Simulation summary

Within r2SCAN+rVV10, BaFeKS4 (Pnma) is found to have an atomic volume of 25 Å3/atom.

Within r²SCAN, NTi6 (P-31m) is found to have an atomic volume of 15 Å3/atom.

MoN6Sc2Zr3 (Cmmm) was studied in GGA-PBEsol, where its atomic volume equals 11 Å3/atom.

O5PSb (P4/n) was studied in r2SCAN+rVV10, where its atomic volume equals 11 Å3/atom. Experimentally, O5PSb (C2/c) has a volume of 12.35 Å³/atom (diffraction).

Within r²SCAN, Ac2CoO4 (I4/mmm) is found to have an atomic volume of 16 Å3/atom.

F5K2OSb (P4nc) was studied in r2SCAN+rVV10, where its atomic volume equals 17 Å3/atom.

Cu7IrPd12Pt12 (Pm-3m) was studied in r²SCAN, where its atomic volume equals 14 Å3/atom.

Within r²SCAN, NbS2I2 (C2/m) is found to have an atomic volume of 31 Å3/atom.

Within r2SCAN+rVV10, F32GeMg3Zn12 (C2) is found to have an atomic volume of 11 Å3/atom.

Within HSE, B2C2Ca (I4/mcm) is found to have an atomic volume of 11 Å3/atom.

Within GGA-PBEsol, Sr5RuO8 (Pbam) is found to have an atomic volume of 15 Å3/atom.

As16Ba7CrFe8O44 (Pm) was studied in r2SCAN+U, where its atomic volume equals 16 Å3/atom.

Sc4CuAu3 (Im-3m) was studied in r²SCAN, where its atomic volume equals 19 Å3/atom.

Ru2SnZn (P63/mmc) was studied in r2SCAN+rVV10, where its atomic volume equals 16 Å3/atom.

Within r²SCAN, HfO8Sn3 (Pmn21) is found to have an atomic volume of 12 Å3/atom.

Within r²SCAN, Sc3Ni6Al2 (Im-3m) is found to have an atomic volume of 14 Å3/atom.